Calculated properties

* chalcopyrite zinc silicon nitride, Cu at the Zn position, 1 in 10: DD-r²SCANH (remark: doubtful) calculated widest gap near the Fermi level 3.203 eV
* Cu6TaVTe8 [P-4m2], Sb substituting for Te (next to 3 Cu and 1 V), 12.5% Sb: r²SCAN calculated widest gap near the Fermi level 0.703 eV, calculated gap between filled and empty levels 0.000 eV
* vacancy-ordered double perovskite cesium hexabromotellurate(IV), neutral Br vacancy, 36-atom cell: HSE calculated widest gap near the Fermi level 1.464 eV, calculated gap between filled and empty levels 1.464 eV, net spin moment of the cell 1 μB, largest spin moment on one atom 0.458 μB; vs experiment: undoped Cs2TeBr6 (Fm-3m): optical gap = 2.68 eV (powder, UV-visible absorption)
* ilmenite-type zinc metatitanate [R-3, no. 148], Re at the Ti position, 1 in 8: HSE calculated widest gap near the Fermi level 2.601 eV, calculated gap between filled and empty levels 2.601 eV, net spin moment of the cell 3 μB; vs experiment: undoped ZnTiO3 (R-3): band gap = 3.06 eV
* antifluorite disodium selenide: evGW0@r²SCAN calculated widest gap near the Fermi level 4.040 eV, calculated gap between filled and empty levels 4.040 eV
* Rb2Co2NiS4 [Fmmm, no. 69], Au at the Ni position, 1 in 4: r²SCANh (remark: doubtful: the cells may be in different spin or electronic states, so their differences needn't come from the stated change) calculated widest gap near the Fermi level 1.068 eV, calculated gap between filled and empty levels 1.068 eV, largest spin moment on one atom 1.133 μB
* 3R-copper aluminum dioxide, P at the O position, 1 in 14: HSE calculated widest gap near the Fermi level 1.571 eV, calculated gap between filled and empty levels 0.662 eV, net spin moment of the cell 1 μB, largest spin moment on one atom 0.297 μB
* Cs2Sr2AsBi [P4mm, no. 99], Te at the Bi position, 1 in 4: HSE calculated widest gap near the Fermi level 1.328 eV, calculated gap between filled and empty levels 0.000 eV
* SiSn [I-4]: r²SCAN calculated widest gap near the Fermi level 0.705 eV, calculated gap between filled and empty levels 0.705 eV
* Cd4Se3Te [Amm2, no. 38]: MS0 calculated widest gap near the Fermi level 0.627 eV, calculated gap between filled and empty levels 0.627 eV
* Sn4PtS9Se [Cm, no. 8], Br at the S position (site 9 of 9), 5.56% Br: HSE06+D3(BJ) calculated widest gap near the Fermi level 1.692 eV, calculated gap between filled and empty levels 0.000 eV
* BaLaAlS4 [P21/m, no. 11], Sn at the Al position, 1 in 4: RS-DDH calculated widest gap near the Fermi level 1.657 eV, calculated gap between filled and empty levels 1.034 eV, net spin moment of the cell 1 μB, largest spin moment on one atom 0.191 μB